[PBEsol+SOC] La2FeZnO6 in R-3: net magnetic moment μ = 0.20 μB per atom
[LDA] AgCuCdSiTe4 in I-4: cell volume per atom = 28.1 Å³/atom
[PBEsol] YSc2GaC in P4/mmm (remark: without LO-TO splitting): top zone-centre optical mode = 461 cm-1
[r2SCAN] 2H delafossite YCuO2, +1.2% [11-20]/[1-100] shear strain: average nearest-neighbor distance = 1.925 Å, shortest center-to-vertex distance in the Y coordination polyhedron = 2.277 Å, first-shell Y bond distance (max.) = 2.288 Å
[HSE06] PdPtH6 in R-3, (10-10) biaxial strain, ε = -1.6%: lowest ω_opt(Γ) (< 0 if imaginary) = 143.3 cm-1
[HISS] In2Ga2AlP5 in I-4m2 (remark: doubtful): CBM effective mass = 0.34 m_e
[r2SCAN] KIn3F4 in Pm: mh* (harmonic average over directions) = 0.908 m_e, frequency of the highest optical mode at Γ in the computed cell = 255.2 cm-1
[r2SCAN] NaGaAs in C2/m, at p = 3 GPa (remark: without LO-TO splitting): top zone-centre optical mode = 277 cm-1
[r2SCAN] CuO in P42/mmc: cell volume per atom = 10.8 Å³/atom; vs measured: CuO (C2/c): volume = 10.13 Å³/atom (diffraction)
[r2SCAN+D3(BJ)] ZrSn2S4Se2 in P3m1, at p = 4 GPa (remark: without LO-TO splitting): top zone-centre optical mode = 366 cm-1
[PET-OMat-S (machine-learned potential)] TaNb5N6 in P-6: isotropic aggregate VS = 4.317 km/s, Debye temperature ΘD from the average sound velocity = 629.8 K
[HISS] Mg2Pd2Ga in Immm: Debye temperature ΘD from the average sound velocity = 283.1 K